First-principles data

DFT (r2SCAN) predicts that WTiZnO$_6$ (space group No. 146) has an ion-clamped dielectric constant (r²SCAN) of 5.51.

hybrid DFT (HSE06) gives AlSi$_7$O$_5$N$_7$ (space group No. 1) a calculated smallest direct band-gap energy E$_g$,dir of 6.15 eV.

DFT (r2SCAN) gives BeO (space group No. 194) an enthalpy of formation of -2.8 eV atom⁻¹. When BeO (P63mc) is measured, the formation enthalpy is -145 kcal/mol (298 K).

DFT (r2SCAN) gives NiZr$_3$Hf$_3$Te$_2$ (space group No. 189) an electron-phonon resistivity at 300 K of 40 μΩ-cm.

r2SCAN+rVV10 gives TlZnMoO$_5$H (space group No. 144) a dn_avg/dP of 37.99 10⁻³ per GPa, a maximum M$_2$ (longitudinal acoustic mode) of 82 10⁻¹⁵ s³/kg and a max. Brillouin FOM (n⁷p²/ρv) of 648 10⁻⁹ m² s/kg.

r2SCAN+rVV10 gives orthorhombic NiTiSi (space group No. 62) a spectral width of the hyperbolic region of 0.00 eV, a chroma C* of 2, a lightness L* of 78, a redness (a*) of 0.00, a b* color value (+ yellow, − blue) of 2 and a flat-surface solar absorptance of 44 %.

DFT (PBEsol) predicts that PbPd$_6$Ca (space group No. 225) has an enthalpy of formation of -0.4 eV atom⁻¹.

r2SCAN+D4 gives HgPtO2 (space group C2/m) an electron band mass of 1.02 mₑ.

r2SCAN with independent particles and HSE06's gap, at 589 nm gives NbSbO$_4$ (space group No. 52) a refractive-index anisotropy Δn at 589 nm (when below the direct energy gap) of 0.065 and a refractive index n at 589 nm (below the direct band gap) of 2.39.

hybrid DFT (HSE06) predicts that rock-salt AgBr (space group No. 225) has a calculated smallest direct band-gap energy E$_g$,dir of 3.87 eV. When AgBr (phase not stated) is measured, the smallest direct gap is 4.44 eV (4.2 K, exciton peak plus binding energy, optical absorption).

r2SCAN+rVV10 gives MoCrKS$_4$ (space group No. 6) an average volume per atom of 22 Å3/atom.

DFT (r2SCAN) predicts that ZnNiC$_4$N$_4$ (space group No. 66) (remark: without LO-TO splitting) has a maximum zone-center phonon frequency (no LO-TO splitting) of 2262 cm^-1. Experiment gives ZnNiC4N4 (P42/mcm) a highest zone-centre phonon of 2214 cm⁻¹ (powder, Raman spectroscopy).

DFT (r2SCAN) gives Bi$_2$PbAu$_3$ (space group No. 187) an enthalpy of formation of 0.0 eV atom⁻¹.

r2SCAN+rVV10 gives BiB$_3$S$_6$ (space group No. 146) an average volume per atom of 22 Å3/atom.

r2SCAN+rVV10 predicts that RaNaF$_3$ (space group No. 167) has a min. optical phonon freq. (Γ point) of -15 cm^-1 and a max. Gamma-point phonon frequency (incl. LO/TO splitting) of 443 cm^-1.

r2SCAN+rVV10 predicts that CuMg$_2$ (space group No. 70) has a crystal density of 3.53 g/cc, a signed distance to the hull of all other phases (positive above) of -24 meV/atom, an atomisation energy per atom of 2.67 eV atom⁻¹ and an electronic density of states at the Fermi level N(E$_F$) of 0.28 per eV per atom.

DFT (r2SCAN) gives RbMg2Sb2 (space group I4/mmm) a magnetization M of 0.0 μB/atom.

DFT (r2SCAN) predicts that Ba$_2$SrNbO$_6$H (space group No. 1) has an average volume per atom of 15 Å3/atom.

r2SCAN+rVV10 predicts that Al$_2$Pt$_2$Ca (space group No. 129) has a flat-surface solar absorptance of 31 %, a principal plasma energy ratio ħω_p,mid/ħω_p,max of 1 and an average C$_{abs}$/V of a small sphere in water (λ = 400–700 nm) of 28.0 μm² per μm³.

rev-vdW-DF2 gives beta-In$_2$Se$_3$ a crystal density of 6.08 g/cc and a signed distance to the hull of all other phases (positive above) of 7 meV/atom. Experimentally, In2Se3 (hexagonal) has a density of 5.8 g/cm³ (298 K).

r2SCAN+rVV10 predicts that Ga$_4$Ba$_7$Sb$_9$ (space group No. 59) has a crystal density of 5.54 g/cc, a signed distance to the hull of all other phases (positive above) of -4 meV/atom, an atomisation energy per atom of 3.61 eV atom⁻¹ and an electronic density of states at the Fermi level N(E$_F$) of 0.03 per eV per atom. Measurements on it find a density of 5.58 g/cm³ (orthorhombic, calculated from X-ray cell).

DFT (r2SCAN) gives Hf$_4$CN$_3$ (space group No. 166) an enthalpy of formation of -1.7 eV atom⁻¹.

DFT (r2SCAN) gives RbK3BH4 (space group P-4m2) an enthalpy of formation of -0.3 eV atom⁻¹.

r2SCAN+rVV10 predicts that KSnSb (space group P63mc) has a largest principal effective mass of holes of 1.21 mₑ, a VB1–VB2 splitting at the VBM of 0.73 eV, a minimum energy separation to the next conduction band for states near the CBM of 0.49 eV, a smallest energy separation to the next band among states near the valence band maximum of 0.59 eV, an absolute CBM offset between spin channels of 0.00 eV and an abs(E$_v$↑ − E$_v$↓) of 0.00 eV.